PBE+D3(BJ) gives ZnAl2SiO6 (space group P-3m1) (at 4.5 GPa) a lattice constant a of 2.894 Å, a unit-cell parameter c of 13.46 Å, a calculated density of 4.139 g cm⁻³, an average nearest-neighbour interatomic distance of 1.802 Å, a shortest Si–neighbor distance in the first coordination shell of 1.873 Å and a maximum distance from Si to its first-shell neighbors of 1.873 Å.
PET-OMat-S (machine-learned potential) gives K2CdSe2O6 (space group No. 166) ((0001) plane strained biaxially by +1%) a V/N of 17.4 A^3/atom. In experiments on unstrained K2CdSe2O6 (R-3m), the volume is 16.14 Å³/atom (298 K, diffraction).
PBE predicts that rutile TiO2 (space group P42/mnm) (remark: doubtful: it includes the strain energy of another functional's geometry) has an energy relative to the C2/c phase of -12.96 meV/atom.
PBEsol predicts that Sn2SiGeO8 (space group Immm) (-2.25% biaxial strain in the (001) plane) has a maximum distance from O to its first-shell neighbors of 2.089 Å and an εzz (z normal to the (001) plane) of 0.591 %.
PBEsol gives FeTaO4 (space group No. 22) (-1.6% [100] uniaxial strain) a maximum distance from Fe to its first-shell neighbors of 2.118 Å and a mean strain normal to the load axis of 0.625 %.
PBEsol predicts that wurtzite ZnTe (space group No. 186) (at a pressure of 6 GPa) has a V/N of 25.4 A^3/atom. As measured, ZnTe (P63mc) at ambient pressure has a volume of 27.59 Å³/atom (diffraction).
SCAN gives Ru2Co3Si10 (space group I4/mmm) an average DOS within approximately ±0.4 eV of the Fermi level of 0.367 states/eV per atom.
PBEsol predicts that face-centered cubic Ni (AFM, alternating (111) planes) has a theoretical band gap of 0.00 eV. When Ni (Fm-3m) is measured, the band gap is 0 eV (a metal, no gap).
PBEsol gives a nanosheet of ordered MoS0.5Se1.5 (in-plane uniaxial ε = +2%, ⊥ shortest lattice translation) (remark: doubtful) an electron affinity (EA) of 3.85 eV.
PBE predicts that RuCo4Si10 (space group No. 12) has a V/N of 13.2 A^3/atom.
revPBE+D3(BJ) predicts that ordered LiCl0.5Br0.5 (space group No. 156) ((0001) plane strained biaxially by +1%) has a strain-induced change in total energy of 0.470 meV/atom and a direction-averaged in-plane stress σip (positive for tension) of 0.366 GPa.
PBEsol gives Co3ZnC (space group No. 221) an E_f of -0.07 eV per atom.
LDA gives KAgBr2 (space group P-3m1) (+0.75% biaxial strain in the (0001) plane) a V/N of 27.1 A^3/atom.
PBEsol predicts that NiAs-type BiPt has an average DOS within approximately ±0.2 eV of the Fermi level of 0.465 states/eV per atom and a mean Fermi velocity ⟨vF⟩ of 9.019 10⁵ m/s.
PBE predicts that Cs2LiMnC6N6 (space group Fm-3m) (remark: doubtful) has an average DOS within approximately ±0.4 eV of the Fermi level of 0.233 states/eV per atom and a spin polarization near the Fermi level of -100 %.
PBEsol predicts that Cr4ZnSiC2 (space group No. 187) ((0001) plane strained biaxially by -1.6%) has a V/N of 10.3 A^3/atom.
PBE gives Ta2O5 (space group No. 65) (Cmmm symmetry prior to relaxation) a V/N of 14.2 A^3/atom. As measured, Ta2O5 (Pmmm) has a volume of 12.73 Å³/atom (diffraction).
PBEsol predicts that ordered Zr0.75Ti0.25O2 (space group No. 21) ((100)-plane biaxial strain: -2.25%, cell clamped out of plane) has an average nearest-neighbour interatomic distance of 1.978 Å, a shortest Ti–neighbor distance in the first coordination shell of 1.928 Å and a maximum distance from Ti to its first-shell neighbors of 1.994 Å.
r2SCAN gives hcp Tl an elastic-constant Debye temperature TD of 70.92 K. In the lab, it shows a Debye temperature of 78.5 K (calorimetric, low-temperature limit).
r2SCAN+D4 predicts that Bi2S3 (space group R-3m) (-0.75% biaxial strain in the (0001) plane) has a strain-induced change in total energy of 1.049 meV/atom and a direction-averaged in-plane stress σip (positive for tension) of -0.799 GPa.
PBEsol predicts that a sheet of HfSSe has a theoretical band gap of 0.50 eV.
PBEsol gives RuPt (space group No. 166) ((0001) plane strained biaxially by -0.5%) a V/N of 14.1 A^3/atom.
PBEsol gives a nanosheet of ZrSn2S6 (under an in-plane biaxial strain of +0.5%) an ionisation energy of 6.69 eV.
vdW-DF-cx gives SbBiCl4I4 (space group No. 47) a theoretical band gap of 0.00 eV.